Simulation summary

LaPtSb (Cmcm) | r2SCAN+SOC | volume 25 Å3/atom
Na3AsS4 (I-43m) | DFT-PBEsol | volume 21 Å3/atom
CaAl2PtPb (Fmm2) | r2SCAN+SOC | volume 22 Å3/atom
YScTa (I4mm) | DFT-PBEsol | volume 23 Å3/atom
LaScGa2 (P4/mmm), -1% [001] uniaxial strain | optB88-vdW | volume 23 Å3/atom
SrMn2P2 (P-3m1) | DFT-HSE06 (remark: doubtful: it relaxed to a cell whose proportions differ from the given one's by over 8%) | volume 23 Å3/atom
MgHgPb2P4 (I-4) | DFT-r2SCAN | volume 27 Å3/atom
NaKS (P4/nmm) | DFT-HSE06 | volume 28 Å3/atom
MgZnS2 (R-3m) | DFT-HSE06 | volume 23 Å3/atom
δ′-NbN (P6_3/mmc), +1.5% [1-100] uniaxial strain | DFT-HSE06 | volume 11 Å3/atom [experiment: unstrained NbN (P63/mmc): volume = 10.55 Å³/atom (diffraction)]
GeO2 (I4/m) | PET-OMat-S (machine-learned potential) | volume 12 Å3/atom [experiment: GeO2 (P42/mnm): volume = 9.21 Å³/atom (diffraction)]
LiSr2NTe (P4/mmm) | DFT-r2SCAN | volume 24 Å3/atom
HgCd5S4Te2 (R3) | DFT-HSE06 | volume 29 Å3/atom
Sn2S3Te (Pm) | BEEF-vdW | volume 28 Å3/atom
CsIrS2 (P-3m1) | DFT-PBEsol | volume 22 Å3/atom
Zr2CuGe (P4/mmm) | DFT (LDA) | volume 17 Å3/atom
SrCaO4 (C2), +3% biaxial strain in the (001) plane | r2SCAN-L | volume 14 Å3/atom
KLuO2 (R-3m) | B3LYP | volume 16 Å3/atom
MgCdO2 (R-3m) | DFT-PBEsol | volume 11 Å3/atom
SnGe (P63mc) | DFT-PBEsol | volume 29 Å3/atom
PdIn2 (I4/mcm) | PET-OMat-S (machine-learned potential) | volume 21 Å3/atom
SrMg2Ti2O7 (Imm2), P = 12 GPa | AM05+U (remark: doubtful) | volume 10 Å3/atom
rutile-type ZrO2 (P4_2/mnm), P = 2 GPa | rigid-ion Morse (force field) | volume 13 Å3/atom [experiment: ZrO2 (P21/c) at ambient pressure: volume = 11.74 Å³/atom (diffraction)]
NiCu2In (P4/mmm) | DFT-r2SCAN | volume 13 Å3/atom